Computed values

Q: What does PBE+D3(BJ) give for a neutral vacancy on the selenium sublattice in ordered AlTe0.5Se0.5 (R3m) (28-atom cell)?
A: The theoretical maximum gap around the Fermi energy is 0.607 eV and the theoretical HOMO-LUMO gap is 0.607 eV.

Q: What does vdW-DF-cx give for the (10-10) surface of TiMoN2 (P-3m1) (9.9 Å film)?
A: The DOS near EF (about ±0.2 eV) is 0.437 states/eV per atom.

Q: What does MACE-MPA-0 (machine-learned potential) give for O6Si2Sn (C2)?
A: The mean atomic volume is 15 Å³ per atom.

Q: What does DFT-LDA give for the (11-20) facet of FPPb2 (R-3m) (6.2 Å film)?
A: The work function is 4.5 eV.

Q: What does WC give for the (0001) facet of germanium (P6_3/mmc) (17.4 Å film)?
A: The DOS near EF (about ±0.2 eV) is 0.372 states/eV per atom.

Q: What does DFT (PBE) give for the (110) surface of B2 NiAl (Pm-3m) (10.1 Å film)?
A: The work function is 4.6 eV.
In experiments on it, the work function is 4.81 eV (CsCl structure (B2), (110) face, photoemission low-energy cutoff).

Task: estimate the DFT (PBE) result for a thin (11-20)-oriented layer of ordered Mg0.5Zn0.5O (about 8 Å thick ({110} on the underlying cubic axes), with Ni for the outermost Mg).
Answer: total magnetic moment per atom 0.2 μB/atom

Q: What does DFT (PBE) give for silicon carbide (P6_3/mmc)?
A: The DOS near EF (about ±0.2 eV) is 0.116 states/eV per atom.

Task: estimate the LAK result for the (100) surface of CaMnO3 (Pnma) (10.6 Å film) (remark: not the ground state).
Answer: electron affinity 5.6 eV

Q: What does DFT (PBEsol) give for the (1 1 0) facet of quaternary Heusler AlCoFeV (F-43m) (8.0 Å film)?
A: The average nearest-neighbor distance is 2.358 Å, the extent of the slab's atomic coordinates along the surface normal is 6.437 Å and the smallest interatomic separation is 2.286 Å.

Q: What does PBE+D3(BJ) give for Si substituting for Ga (site 3 of 4) in Ga4TeSe2S (P3m1) (1 in 16) (remark: doubtful)?
A: The net spin magnetisation per cell is 0.194 Bohr magnetons and the largest atomic spin magnetic moment is 0.016 Bohr magnetons.

Q: What does PBE+D3(BJ) give for a two-dimensional structure of Bi3SbTe6 (Cm) (2 layers)?
A: The cleaving energy is 0.5 J/m2.